* layered hexagonal AlN alloyed with Mg and Zr (8.33% and 8.33% of the cation sublattice, respectively), flat layers imposed, fully relaxed, single Al40Mg4Zr4N48 SQS: GGA-PBEsol (remark: not checked against measurements) lattice constant a 3.360 Å, lattice constant c 4.234 Å
* cubic zinc-blende Al0.83Sc0.17N with 8.33% of the cations substituted by In, fully relaxed, single Al36Sc8In4N48 SQS: GGA-PBEsol (remark: not checked against measurements) lattice constant a 4.503 Å
* In-substituted GaN in the layered hexagonal phase, kept flat, with In at 33.3% cation-site occupancy, fully relaxed, single Ga32In16N48 SQS: r2SCAN+rVV10 (remark: not checked against measurements) lattice constant a 3.438 Å, lattice constant c 4.826 Å
* wurtzite AlN with La on 16.7% of the cation sites, with the dopants confined to every second basal plane, stress-free, Al40La8N48 cell: r2SCAN meta-GGA (remark: not checked against measurements) lattice constant a 3.248 Å, lattice constant c 5.235 Å
* rutile cell of 16 TiO2 formula units with 2 Ti replaced with Al and 1 O atom removed, lowest-energy configuration found, (101) film under -1% biaxial strain, space group P1, ideal rutile axes: r2SCAN+rVV10 (remark: not checked against measurements; the rutile cell can't hold a distortion that may lower it; for one orientation of the dopants) lattice constant a 4.544 Å, lattice constant b 4.523 Å, lattice constant c 2.948 Å, volume per formula unit 30.29 Å³, largest deviation of a cell angle from 90° 1.1 degrees
* Ca-substituted polar orthorhombic ZrO2 with Ca on 3.12% of cation sites and 1.56% of the O sites vacant to compensate it, (001) film, εxx = εyy = -1%, single SQS cell (Zr31CaO63): GGA-PBEsol (remark: not checked against measurements) lattice constant a 5.206 Å, lattice constant b 5.004 Å, lattice constant c 5.125 Å
* Gd-substituted AlN in the layered hexagonal phase, kept flat, with Gd at 41.7% cation-site occupancy, fully relaxed, single Al28Gd20N48 SQS: r2SCAN+rVV10 (remark: not checked against measurements) lattice constant a 3.603 Å, lattice constant c 4.735 Å
* CuAu-type MgIn: GGA-PBEsol lattice constant a 3.217 Å, lattice constant c 4.343 Å; vs expt.: a = 3.24, c = 4.38 Å (L1_0 (AuCu type))
* rock salt ZnO with Li on 8.33% of the cation sites and Ga on 8.33% of the cation sites, stress-free, one quasi-random Zn40Li4Ga4O48 cell: GGA-PBEsol (remark: not checked against measurements) lattice constant a 4.247 Å
* perovskite-type LaInO3, Pnma structure fully optimized at 0 GPa, pseudocubic axes chosen so that a ≤ b ≤ c: GGA-PBEsol lattice constant a 4.107 Å, lattice constant b 4.116 Å, lattice constant c 4.116 Å, volume per formula unit 69.51 Å³
* wurtzite GaN with Zn on 33.3% of the cation sites and Ta on 16.7% of the cation sites, stress-free, one quasi-random Ga24Zn16Ta8N48 cell: DFT-LDA (remark: not checked against measurements) lattice constant a 3.228 Å, lattice constant c 5.158 Å
* polar orthorhombic (Pca21) HfO2 with Sc on 12.5% of the cation sites and compensating vacancies on 3.12% of the O sites, (111) film at +2% biaxial strain, one quasi-random Hf28Sc4O62 cell: r2SCAN meta-GGA (remark: not checked against measurements) lattice constant a 5.261 Å, lattice constant b 5.072 Å, lattice constant c 5.109 Å
* rutile-phase TiO2 containing 1 Y in place of Ti and 1 F in place of O per 8 formula units, most stable configuration found, cell and ions fully relaxed, Cm symmetry, ideal rutile axes (a ≤ b): DFT-LDA (remark: not checked against measurements) lattice constant a 4.635 Å, lattice constant b 4.635 Å, lattice constant c 2.997 Å, volume per formula unit 32.17 Å³, largest deviation of a cell angle from 90° 2.5 degrees
* wz-GaN:Sr,Ge with 12.5% Sr and 12.5% Ge as percentages of all cation sites, fully relaxed, single Ga36Sr6Ge6N48 SQS: GGA-PBEsol (remark: not checked against measurements) lattice constant a 3.276 Å, lattice constant c 5.298 Å
* wz-AlN:Mg,Zr with 25% Mg and 25% Zr as percentages of all cation sites, fully relaxed, single Al24Mg12Zr12N48 SQS: r2SCAN+rVV10 (remark: not checked against measurements) lattice constant a 3.330 Å, lattice constant c 5.005 Å
* layered hexagonal GaN alloyed with Mg and Si (8.33% and 8.33% of the cation sublattice, respectively), flat layers imposed, fully relaxed, single Ga40Mg4Si4N48 SQS: DFT-LDA (remark: not checked against measurements) lattice constant a 3.287 Å, lattice constant c 4.559 Å
* zincblende AlN with 8.33% of the cations replaced by Hf and 8.33% of the anions by C, fully relaxed, single Al44Hf4C4N44 SQS: GGA-PBEsol (remark: not checked against measurements) lattice constant a 4.437 Å
* polar Pca2₁ HfO2 with cation-site fractions of 6.25% Si and 6.25% Ce, fully relaxed, single Hf28Si2Ce2O64 SQS: r2SCAN+rVV10 (remark: not checked against measurements) lattice constant a 5.280 Å, lattice constant b 5.041 Å, lattice constant c 5.053 Å
* Ga-doped wurtzite Al0.75Sc0.25N with Ga on 16.7% of cation sites, (0001) film, εxx = εyy = -1%, single SQS cell (Al28Sc12Ga8N48): r2SCAN meta-GGA (remark: not checked against measurements) lattice constant a 3.199 Å, lattice constant c 5.111 Å
* wz-ZnO:Na,Ga with 8.33% Na and 8.33% Ga as percentages of all cation sites, fully relaxed, single Zn40Na4Ga4O48 SQS: r2SCAN meta-GGA (remark: not checked against measurements) lattice constant a 3.259 Å, lattice constant c 5.228 Å
* B19 MoRh in Pmma: GGA-PBEsol (remark: the lattice has imaginary phonons at 295 K in one or more functionals) lattice constant a 4.3838 Å, lattice constant b 2.7219 Å, lattice constant c 4.7772 Å
* Lu-doped wurtzite Ga0.75Sc0.25N with Lu on 8.33% of cation sites, fully relaxed, single Ga32Sc12Lu4N48 SQS: GGA-PBEsol (remark: not checked against measurements) lattice constant a 3.317 Å, lattice constant c 5.196 Å
* Gd-substituted polar orthorhombic Hf0.5Zr0.5O2 with Gd on 6.25% of cation sites and 1.56% of the O sites vacant to compensate it, (111) film, εxx = εyy = -2%, single SQS cell (Hf15Zr15Gd2O63): DFT-LDA (remark: not checked against measurements) lattice constant a 5.162 Å, lattice constant b 4.984 Å, lattice constant c 5.026 Å
* wurtzite AlN doped with O (6.25% of anion sites), charge-compensated by cation vacancies (2.08% of cation sites), -2% biaxially strained (0001) film, modeled with a cell of Al47N45O3: DFT-LDA (remark: not checked against measurements) lattice constant a 3.028 Å, lattice constant c 4.991 Å
* cubic zinc-blende AlN with 33.3% of the cations substituted by Yb, fully relaxed, single Al32Yb16N48 SQS: r2SCAN meta-GGA (remark: not checked against measurements) lattice constant a 4.626 Å
* SrRh6As4 in P-6m2, hexagonal: r2SCAN meta-GGA lattice constant a 7.241 Å, lattice constant c 3.837 Å; vs expt.: a = 7.214, c = 3.823 Å (diffraction)
* Sr-substituted polar orthorhombic Hf0.5Zr0.5O2 with Sr on 3.12% of cation sites and 1.56% of the O sites vacant to compensate it, (111) film, εxx = εyy = 0%, single SQS cell (Zr16Hf15SrO63): GGA-PBEsol (remark: not checked against measurements) lattice constant a 5.251 Å, lattice constant b 5.043 Å, lattice constant c 5.079 Å
* Er-substituted AlN in the layered hexagonal phase, kept flat, with Er at 50% cation-site occupancy, fully relaxed, single Al24Er24N48 SQS: GGA-PBEsol (remark: not checked against measurements) lattice constant a 3.624 Å, lattice constant c 4.619 Å
* La-doped wurtzite Al0.67Sc0.33N with La on 8.33% of cation sites, (0001) film, εxx = εyy = +3%, single SQS cell (Al28Sc16La4N48): r2SCAN meta-GGA (remark: not checked against measurements) lattice constant a 3.434 Å, lattice constant c 4.925 Å
* layered hexagonal (held flat) AlN with Sc on 41.7% of the cation sites, with the dopants filling adjacent basal planes in turn, stress-free, Al28Sc20N48 cell: DFT-LDA lattice constant a 3.478 Å, lattice constant c 4.187 Å
* a (001) superlattice of perovskite SrTiO3 and CaHfO3, 1 and 1 cation planes in turn, stress-free, space group Pc, pseudocubic axes a ≤ b: GGA-PBEsol (remark: not checked against measurements) lattice constant a 3.957 Å, lattice constant b 3.957 Å, lattice constant c 3.932 Å, volume per formula unit 61.55 Å³, mean bond angle at the anions that join octahedra 155.0 degrees, largest deviation of a cell angle from 90° 0.7 degrees
* Ca-substituted polar orthorhombic HfO2 with Ca on 6.25% of cation sites and 3.12% of the O sites vacant to compensate it, (111) film, εxx = εyy = +2%, single SQS cell (Hf30Ca2O62): DFT-LDA (remark: not checked against measurements) lattice constant a 5.219 Å, lattice constant b 5.023 Å, lattice constant c 5.070 Å